Simulation summary

At the r2SCAN with HSE06 band edges level, a Ca vacancy (V_Ca) in Zr2CaTeO8 in #65 (in the growth that favours it most) (remark: further charges may be stable) shows a formation energy with the Fermi level at midgap of 2.60 eV.
At the r²SCAN level, a PdNb9As7(11-20) slab in #174 (top layer As (out of 3 As), then 2 Nb and Nb2As3 and, on the other side, top layer Nb, then 2 As (out of 3 As), Nb, 2 Nb and As) shows a mean surface excess energy per unit area of 1.80 J m⁻² and a mean tensile surface stress averaged over in-plane directions of 0.3 N/m.
At the r²SCAN level, a Ga2InAu2(0001) slab in #194 (top layer Ga, then Au) shows an E_vac − EF of 4.11 eV.
According to r2SCAN with HSE06 band edges, Al on the Ge site (Al_Ge) in GeAs2O4 in #14 has an ε(+/0) − Ev of 2.22 eV and an Ec − ε(+/0) of 1.76 eV.
According to r²SCAN, a T′-lanthanum cuprate(101) slab (top layer CuO, then O and, on the other side, top layer O, then La) has a mean surface excess energy per unit area of 0.99 J m⁻² and a mean tensile surface stress averaged over in-plane directions of 1.6 N/m.
According to r2SCAN+U, a Co4B6O13(110) slab in #217 (top layer a half-occupied layer of B, then 2 O) has an outward relaxation of surface B atoms relative to the slab center of -0.45 angstrom.
At the r2SCAN+rVV10 level, a PrKSiS4(10-4) slab in #4 (top layer K (out of K2Pr2Si2), then S, a half-occupied layer of K2Pr2Si2, 2 S, S, S, S, 2 S, KPr2Si2 (out of K2Pr2Si2) and 2 S) shows a γ_surf of 0.40 J m⁻².
At the r2SCAN+rVV10 level, CrTaSe4 in P2/m shows a Φ_monolayer of 5.49 eV, a monolayer thickness t (top to bottom atomic plane) of 3.12 angstrom, a strain ε of the layer when freed from the bulk of 0.0 %, a bulk interlayer spacing of 6.30 angstrom and a shortest distance between atoms in adjacent layers of 3.76 angstrom.
At the r2SCAN+rVV10 with HSE06 band edges level, Sr on the K site (Sr_K) in NaKTe in #62 (in the growth that favours it most) (remark: further charges may be stable) shows a formation energy at the VBM for charge state +1 of -1.92 eV and a formation energy at the VBM for charge state 0 of 0.92 eV.
According to r2SCAN with HSE06 band edges, antisite Ga on the Y sublattice (Ga_Y) in GaY3S6 in #36 (site 8b at 0.18 0.4 0.09) has a spectral width of the emission at room temperature (h⁺ capture, initial q = -1) of 0.45 eV.
At the r2SCAN+U+rVV10 level, CrF5 in Pbcm shows a nearest-neighbour bond length d(Cr–F) of 1.69 angstrom.
According to r²SCAN, an Al4BaO7(001) slab in #15 (top layer O, then O and Al2O) has a γ_surf of 1.27 J m⁻².
According to HSE, the (001) surface plane of bismuth octaborate (Bi2B8O15) in #2 (top layer O, then BiB2O3, from the bulk band edges) has a CBM depth below vacuum of 0.08 eV.
At the r²SCAN level, a Heusler SnTiRu2(111) slab in #225 (top layer a half-occupied layer of Ru, then Ti and, on the other side, top layer a half-occupied layer of Ru, then Sn) shows a mean surface excess energy per unit area of 2.74 J m⁻² and a mean tensile surface stress averaged over in-plane directions of 1.8 N/m.
According to r2SCAN+rVV10 with HSE06 band edges, Li on Mg's site in Cu2MgSnTe4 in I-42m (in the growth that favours it most) has a formation energy at the VBM for charge state 0 of 0.43 eV and a formation energy at the VBM for charge state -1 of 0.49 eV.
According to r2SCAN+rVV10, the (001) surface plane of samarium(III) bromide (SmBr3) in #63 (top layer Br, then SmBr) (remark: 4f levels left out) has a mean in-plane tensile surface stress of 0.7 N/m.
At the r2SCAN with HSE06 band edges level, an O vacancy (V_O) in PtZnLa2O6 in #14 (site 4e at 0.35 0.21 0.05) (remark: further charges may be stable) shows an ε(2+/+) − Ev of 0.58 eV, an Ec − ε(2+/+) of 2.77 eV, an ε(+/0) − Ev of 1.13 eV and an Ec − ε(+/0) of 2.22 eV.
At the r²SCAN level, dilute-limit Cu incorporation in yuanjiangite (SnAu) (remark: it replaces Au; with a chemical potential of -0.21 eV for the replaced atom) shows an enthalpy of solution from the pure element of 0.11 eV.
At the r2SCAN with HSE06 band edges level, a Si vacancy (V_Si) in AlCaSiO4F in #15 (remark: further charges may be stable) shows a ZPL position for electron capture by a center of charge -2 of 3.70 eV, a structural relaxation energy after a defect of charge -2 captures an electron of 4.30 eV, a mean phonon energy of the q → q − 1 electron-capture transition with q = -2 of 83 meV, a S (Huang–Rhys, lower bound) for e⁻ capture at q = -2 of 52.0 and a classical activation energy for non-radiative electron capture by a centre of charge -2 of 0.02 eV.
According to HSE, the (2-1-13) surface of Li8PtO6 in R-3 (ending in Li over Li, Li and O, from the bulk band edges) has an ionization energy of 4.88 eV.
According to r²SCAN, an Ag3N5O6(100) slab in #36 (top layer O, then Ag and, on the other side, top layer AgN3, then O) has a mean surface excess energy per unit area of 0.27 J m⁻², an energy of occupied surface states above the valence band maximum of 0.15 eV and a mean tensile surface stress averaged over in-plane directions of -0.2 N/m.
At the r2SCAN+rVV10 level, CrPtTe4 in #10 shows a formation energy per atom of -0.40 eV atom⁻¹.
At the HSE level, the (010) surface of Ge2SeS in Pmc21 (ending in Ge over S, from the bulk band edges) shows an ionization energy of 4.90 eV. When Ge2SeS (alloy, Pnma) is measured, the ionisation energy is 5.6 eV (XPS).
At the HSE level, a UCd2O5(100) slab in #15 (top layer O, then Cd, from the bulk band edges) shows an ionization energy of 7.25 eV.
At the HSE level, Mg on the Y site (Mg_Y) in hexagonal yttrium(III) oxide in #164 (remark: further charges may be stable) shows an ε(+/−) − Ev of 0.75 eV and an Ec − ε(+/−) of 4.99 eV.
At the r2SCAN on a learned potential's paths level, Ga migration by the vacancy mechanism in YTi2Ga4 in I4/mmm (path: the easiest that leads in all three directions) shows a 3D migration barrier of 0.97 eV.
At the r2SCAN+rVV10 with HSE06 band edges level, Te vacancy in PtTeSe4 in C2/m (remark: further charges may be stable) shows an ε(0/−) − Ev of 0.05 eV, an Ec − ε(0/−) of 0.37 eV, an ε(−/2−) − Ev of 0.34 eV and an Ec − ε(−/2−) of 0.09 eV.
At the r2SCAN with HSE06 band edges level, Pr on the Pt site (Pr_Pt) in platinum monosulfide (PtS) in #131 (remark: further charges may be stable; 4f levels left out) shows an ε(+/0) − Ev of 1.63 eV and an Ec − ε(+/0) of 0.02 eV.
According to r2SCAN+rVV10 with HSE06 band edges, a Li vacancy (V_Li) in chalcopyrite lithium aluminum telluride (remark: further charges may be stable) has a FWHM at room temperature of the luminescence from electron capture by a centre of charge 0 of 0.29 eV.
At the r2SCAN+rVV10 with HSE06 band edges level, Se vacancy in AgCuZnSnSe4 in I-4 (in the growth that favours it most) (remark: further charges may be stable) shows a formation energy at the VBM for charge state 0 of 1.56 eV.
According to r²SCAN, the (001) surface of Ir4PtAl5 in P4/mmm (ending in half a plane of Pt over Al) has a γ_surf of 1.77 J m⁻².
At the r²SCAN level, a GaPt3(001) slab in #140 (top layer 2 Pt, then PtGa and, on the other side, top layer PtGa, then 2 Pt) shows a mean surface excess energy per unit area of 1.87 J m⁻² and a mean tensile surface stress averaged over in-plane directions of 3.2 N/m.